Computed values

formula & symmetry & system & experiment & method & remark & result \\
\hline
SnSi3O8 & No. 65 & +1.12% shear strain between [010] and [001] & - & SevenNet-0 (machine-learned potential) & - & energy relative to the unstrained structure 0.374 meV per atom; shear stress τ 1.178 GPa \\
β-LiGaO2 & - & - & - & DFT-PBEsol & - & formation enthalpy -2.10 eV/atom \\
HfGeO4 & No. 115 & - & - & rev-vdW-DF2 & without LO-TO splitting & maximum zone-center phonon frequency (no LO-TO splitting) 725 cm⁻¹ \\
yttrium copper arsenide (YCuAs2) & No. 129 & - & - & DFT-PBE & - & formation enthalpy -0.83 eV/atom \\
InGaO3 & R3c & - & InGaO3 (P63/mmc): volume = 11.42 Å³/atom (diffraction) & DFT-PBEsol & - & mean atomic volume 11.1 A^3/atom \\
SnZrSe2Te2 & - & nanosheet, +2.4% biaxial strain in its plane & - & DFT-PBE & - & energy relative to the unstrained structure 9.266 meV per atom; mean in-plane 2D stress (positive = tensile) 1.305 N/m \\
PtCu5 intermetallic & No. 164 & - & - & EAM (force field) & - & second-order elastic constant C44 37.61 GPa; Poisson's ratio (Voigt–Reuss–Hill average) 0.364; isotropic aggregate VP 4.069 km/s; vt (polycrystal) 1.883 km/s; θD from elastic constants 274.5 K \\
CoAg2Al intermetallic & No. 156 & at 10 GPa & - & DFT-PBEsol & - & density of electronic states g(E) within roughly 0.2 eV on either side of the Fermi level 0.618 states/eV per atom; mean Fermi velocity ⟨vF⟩ 4.053 10⁵ m/s; spin polarisation of the electronic states near the Fermi level -20.36 %; highest spin moment of any atom 0.776 μB \\